First-principles data

## protactinium tin antimonide (Pa5SnSb3) [P63/mcm]
PBEsol, at 300 K with vibrations results
PBEsol volume at 300 K including vibrational effects: 25.04 Å3/atom

## zirconium oxide (Zr3O) [P-31m]
PBEsol, at 300 K with vibrations results
PBEsol volume at 300 K including vibrational effects: 17.70 Å3/atom
measured: Zr3O (R-3c): volume 17.83 Å³/atom (diffraction)